Computed values

Compound & Space group & lab value & Theory & Remark & Top optical phonon [cm-1] \\
\hline
2H-SnS$_{2}$ & P-3m1, No. 164 & highest zone-centre phonon 339 cm⁻¹ (single crystal, room-temperature far-infrared reflectivity) & BLYP & it relaxed far from the starting structure; without LO-TO splitting & 317 \\
cubic InP & F-43m, No. 216 & highest zone-centre phonon 305 cm⁻¹ (zinc blende, single crystal, 300 K, Raman scattering) & MS2 & without LO-TO splitting & 299 \\
naquite (FeSi) & - & highest zone-centre phonon 466 cm⁻¹ (cubic, single crystal, 20 K, infrared reflectivity with Kramers-Kronig analysis) & LAK & without LO-TO splitting & 437 \\
wolframite-type MgWO$_{4}$ & - & highest zone-centre phonon 917 cm⁻¹ (Raman spectroscopy) & PBE0 & without LO-TO splitting & 942 \\